DFT results

DFT-PBE predicts that Mg2CdO3 (P3m1) has an energy of formation of -2.05 eV/atom.
DFT-PBEsol gives AuSrSi3 (I4mm) (+1.5% biaxial strain in the (001) plane) a volume of 19.3 Å³/atom.
When CoMo2S4 (C2/m) is measured, a = 13.091, b = 3.277, c = 5.897 Å (diffraction, on the paper's own axes). DFT-PBE gives CoMo2S4 (C2/m) (-0.75% biaxial strain in the (010) plane) a lattice constant a of 12.30 Å, a lattice constant b of 3.217 Å, a lattice constant c of 5.876 Å, a density of 5.965 g/cm³, a mean distance to the nearest neighbour of 2.323 Å and a shortest distance from Mo to its first shell of neighbours of 2.365 Å.
DFT-PBEsol gives a 2D slab of Sn3NbS8 a density of states within about 0.2 eV of the Fermi level of 0.359 states/eV per atom.